compound  symmetry  system  theory  remark  result  measured
rhombohedral double perovskite La2MnNiO6  -  Mg_Ni center, 1-in-4 replacement  r2SCAN-L  -  calculated largest Eg near the Fermi energy 1.168 eV; calculated HOMO-LUMO energy gap ΔEHL 1.168 eV  undoped La2MnNiO6 (phase not stated): band gap = 1.08 eV (direct)
Ti4Mo3  -  (10-11)-oriented film, roughly 11 Å in thickness, a {433} face of the cubic parent, outermost titanium substituted with tantalum  HSE06 hybrid DFT  -  work function φ 3.38 eV  -
ScNi5Al4  P4/mmm  (110) surface, 8.2 Å film  HSE06 hybrid DFT  -  calculated energy gap 0.00 eV  -
trigonal KBaVF6  No. 156  -  DFT (PBEsol)  -  maximum spin magnetic moment on a single atom 1.585 μ_B  -
tetragonal Sc2InN3  No. 123  neutral Vac_Sc center (site 2 of 3), 48-atom cell, μi = μi(pure element)  r2SCAN+D3(BJ)-ATM  -  E_f 10.13 eV  -
(001) orthorhombic ScIrAl2 surface  No. 63  3.5-Å-thick slab  DFT (PBEsol)  -  γ_surf 1.90 J/m^2  -
La2Ni4AsPN2  Amm2  -  BEEF-vdW  doubtful: it includes the strain energy of another functional's geometry  enthalpy of mixing ΔH_mix from the Cmcm end members LaNi2AsN and LaNi2PN -0.233 meV/atom  -
TiCu2Al  P63/mmc  (10-10) surface, 10.6 Å film  EAM (force field)  -  γ_surf 1.57 J/m^2  -
BaMgZn2Al2  P-3m1  neutral Mg vacancy, 24-atom cell  r2SCAN meta-GGA  -  electronic DOS in a window of about ±0.4 eV centered on the Fermi energy 0.429 states/eV per atom  -
BaCu2GeS4  P3121  neutral Cu vacancy, 24-atom cell  DD-RSH-CAM  doubtful: the run may have ended in a false, metastable or unconverged electronic or spin state  calculated largest Eg near the Fermi energy 2.531 eV; M_tot per cell 0.000 μ_B; maximum spin magnetic moment on a single atom 0.000 μ_B  undoped BaCu2GeS4 (P3121): band gap = 2.47 eV (powder)
ScHf2ZrN4  P2/m  neutral Hf vacancy (site 1 of 2), 32-atom cell, from the pure elements  DFT (PBEsol)  -  E_f 3.57 eV  -
(010) orthorhombic HfZr2Rh3 surface  No. 71  8.7-Å-thick slab  SCAN+rVV10  doubtful: it includes the strain energy of another functional's geometry  γ_surf 2.40 J/m^2  -
orthorhombic AgCu2GaS4  No. 31  -  SevenNet-0 (machine-learned potential)  without LO-TO splitting  highest Γ-point phonon frequency 310 cm^-1  -
trigonal TiSi3O8  No. 143  -  r2SCAN meta-GGA  -  lattice parameter a 5.196 angstrom; cell parameter along the c axis 8.887 angstrom  -
triclinic BiO2  No. 2  Sc_Bi center (6-fold site), 1-in-12 replacement  r2SCAN+D3(BJ)  -  ΔE_sub -3.73 eV  -
(100) monoclinic Ru3Co3Ni2Al4 surface  No. 10  6.1-Å-thick slab  HSE06 hybrid DFT  doubtful  work function φ 4.85 eV  -